First-principles data

When A15 V3Ir is calculated with BLYP, the volume is 14 Å³/atom. In experiments on it, the volume is 13.70 Å³/atom (diffraction). When rutile SnO2 [P42/mnm] (+0.5% uniaxial strain along [001]) is calculated with rigid-ion Morse (force field), the lowest optical phonon at the zone centre (negative if imaginary) is 171.7 cm⁻¹. We ran GGA-PBEsol on hcp Os ((0001) biaxial strain, ε = -0.8%) and found that its volume is 14 Å³/atom. Experimentally, unstrained Os (P63/mmc) has a volume of 13.99 Å³/atom (diffraction). When KS3Br [R3m] is calculated with PBEsol+D3(BJ), the volume is 28 Å³/atom.